First-principles data

a hybrid's calculation of manganese's light (HSE06 ΔSCF on r2SCAN+U's structure, scaled to measurement) predicts that monoclinic Ca₂MgTeO₆ (No. 14) has an energy of Mn²⁺'s emission of 1.917 eV. the study of a defect (r2SCAN, against HSE06's band edges) gives lithium incorporated on the zinc sublattice in monoclinic Cu₂ZnSiTe₂Se₂ (No. 5) a defect's formation energy in mid-gap, under the growth that favours it of -0.07 eV.